{"compound": "wurtzite BeO", "system": "at 2 gigapascals", "method": "HSE06", "calculated smallest valence-to-conduction band gap at the same k-point [eV]": 9.624, "experiment": "BeO (wurtzite, P63mc) at ambient pressure: band gap 10.6 eV"}
{"compound": "tetragonal WO₃", "space_group": "P-42₁m, No. 113", "system": "under biaxial strain of -2.25% in the (100) plane", "method": "r2SCAN+rVV10", "mean atomic volume [Å3/atom]": 13, "experiment": "unstrained WO3 (P21/c): volume 13.22 Å³/atom (diffraction)"}
{"compound": "tetragonal ordered In₀.₅Ga₀.₂₅Al₀.₂₅P", "space_group": "I-4, No. 82", "method": "HSE06", "remark": "doubtful: it includes the strain energy of another functional's geometry", "ΔH_mix relative to In₃AlP₄ (I-42m) and Ga₃AlP₄ (I-42m) [meV atom⁻¹]": 3.421}
{"compound": "tetragonal FeSi₂", "space_group": "P4/mmm, No. 123", "method": "HSEsol", "remark": "without LO-TO splitting", "highest Γ-point phonon frequency [cm^-1]": 590}